Calculated properties

1. BiPS (P1, No. 1): PET-MAD-S 1.6+D3(BJ) (machine-learned potential) (remark: doubtful: the cells may differ in a second way, such as a distortion that only some of them made, so their differences needn't come from the stated change) cell volume per atom 25.5 Å³ per atom
2. TiP-type zirconium monophosphide: SCAN cell volume per atom 18.6 Å³ per atom [experimental value: ZrP (Fm-3m): volume 18.30 Å³/atom (diffraction)]
3. GaAl₃PSb₃ (R3m, No. 160): PET-MAD-S 1.6 (machine-learned potential) cell volume per atom 27.2 Å³ per atom
4. Al₃N₂P (P3m1, No. 156): BEEF-vdW cell volume per atom 13.5 Å³ per atom
5. hexagonal Mn3Sn (P63/mmc): DFT-PBEsol cell volume per atom 13.2 Å³ per atom [experimental value: volume 15.77 Å³/atom (diffraction)]
6. Sc₃IrIn₂Al₃ (P6̄2m, No. 189): TM cell volume per atom 19.1 Å³ per atom
7. trilithium nitride (Pm3̄m, No. 221): PET-MAD-S 1.6 (machine-learned potential) cell volume per atom 14.5 Å³ per atom [experimental value: Li3N (P6/mmm): volume 11.36 Å³/atom (diffraction)]
8. barium calcium tungsten oxide (C2/m, No. 12): DFT (LDA) cell volume per atom 14.2 Å³ per atom [experimental value: Ba2CaWO6 (I4/m): volume 14.81 Å³/atom (diffraction)]
9. YNi (Cmcm, No. 63): MS-B86bl cell volume per atom 20.3 Å³ per atom [experimental value: YNi (Pnma): volume 20.34 Å³/atom (diffraction)]
10. KNaIn₂Si₂ (P4mm, No. 99): DFT-r2SCAN cell volume per atom 26.7 Å³ per atom
11. FeGaGe (F-43m): DFT-r2SCAN (remark: doubtful: a missing or small moment may come from starting with too little spin, or none) cell volume per atom 14.7 Å³ per atom
12. Ta₂InC (R3m, No. 160): PET-OMAD-S (machine-learned potential) cell volume per atom 15.2 Å³ per atom